How well do first-principles methods describe zircon-type YbAsO4?

Lattice constant a
- calculated, HSE06: 6.949 Å
- expt.: 6.971 Å (diffraction)
- expt.: 6.972 Å (zircon)
- expt.: 6.971 Å (293 K, diffraction)

Volume
- calculated, HSE06: 12.51 Å³/atom
- calculated, MACE-MPA-0 (machine-learned potential): 14.21 Å³/atom
- calculated, GGA-PBEsol: 12.53 Å³/atom
- calculated, r²SCAN: 12.52 Å³/atom
- expt.: 12.64 Å³/atom (293 K, diffraction)

Lattice constant c
- calculated, HSE06: 6.221 Å
- expt.: 6.243 Å (293 K, diffraction)
- expt.: 6.24 Å (diffraction)
- expt.: 6.244 Å (zircon)